Computed values

LDA (VWN) predicts that MgY2Rh2 [Immm] (at 1.5 GPa) has a computed band-gap energy of 0.0 eV.
PBEsol gives AgCrO2 [Cmcm] a D_calc of 6.921 g/cc, an average nearest-neighbour interatomic distance of 2.003 angstrom, a unit-cell parameter a of 2.962 angstrom, a length of lattice vector b of 4.974 angstrom, a cell parameter along the c axis of 12.50 angstrom and a mean bond length between the Ag site and its 2 nearest neighbours of 2.102 angstrom. Experimentally, AgCrO2 (delafossite type, R-3m) has a density of 6.63 g/cm³.
PBEsol predicts that BeSn4SSe4 [R3m] (at the lattice parameters of BeZn4SSe4) has a softest optical mode frequency at q = 0 (negative if unstable) of -68.45 cm⁻¹.
PET-MAD-S 1.6 (machine-learned potential) gives dicalcium cuprate [Immm] a softest optical mode frequency at q = 0 (negative if unstable) of 167.2 cm⁻¹.
LDA gives Cd2Be2S3Se [R3m] (uniaxially strained by -1.5% along [1-100], zero transverse strain) a computed band-gap energy of 1.4 eV.
r2SCAN+D3(BJ) predicts that CdSbSe3 [R-3] has a D_calc of 5.667 g/cc, an average nearest-neighbour interatomic distance of 2.560 angstrom, a unit-cell parameter a of 6.777 angstrom, a cell parameter along the c axis of 20.82 angstrom and a mean bond length between the Sb site and its 4 nearest neighbours of 2.558 angstrom.
HSE06 gives TiNbN [P4/nmm] a softest optical mode frequency at q = 0 (negative if unstable) of 129.9 cm⁻¹.
HSE06 predicts that HfPt [P4/nmm] has a ΔH_f of -1.0 eV per atom. When HfPt (Cmcm) is measured, the formation enthalpy is -226 kJ/mol, or -1.171 eV/atom (experimental value quoted from Gachon et al.).
HSE06 gives HfCrSi2C4 [P3m1] (at the lattice parameters of HfMoSi2C4) a computed band-gap energy of 0.2 eV.
SevenNet-l3i5 (machine-learned potential) predicts that Na2PbGeSe4 [Cm] has an average volume per atom of 27 Å³ per atom.
PET-OMAD-S (machine-learned potential) predicts that AgCu2VSe4 [P-42m] has a softest optical mode frequency at q = 0 (negative if unstable) of 57.14 cm⁻¹.
PBEsol predicts that Sc2IrNi3 [R-3m] has a softest optical mode frequency at q = 0 (negative if unstable) of 89.85 cm⁻¹, a phonon contribution to the basal-plane electrical resistivity at 300 K of 34.07 μΩ-cm, a phonon-limited resistivity along the c axis at 300 K of 35.39 μΩ-cm, an electron-phonon coupling constant λ of 0.426 and an electron mean free path λ (300 K) of 3.616 nm.
HSE06 gives LuO3 [Cmcm] a computed band-gap energy of 0.0 eV.
HSE06 gives Ga3AlNAs3 [Pmm2] a computed band-gap energy of 0.0 eV.
PBEsol gives Li4IClBr2 [I-4] a G_Hill of 6.24 GPa, an E_Hill of 17.00 GPa, a highest Γ-point phonon frequency of the simulation cell of 369.5 cm⁻¹, a formation energy referenced to the I-42d phases of Li2ClBr and Li2IBr of 6.414 meV atom⁻¹, a ν_VRH of 0.362 and a speed of sound (longitudinal, polycrystalline) of 3.150 km s⁻¹.
LAK gives ZrIr2Ga [I4/mmm] (at the lattice parameters of TiIr2Ga) an average DOS within approximately ±0.2 eV of the Fermi level of 0.198 states/eV per atom and an average band velocity magnitude at E_F of 9.403 10⁵ m/s.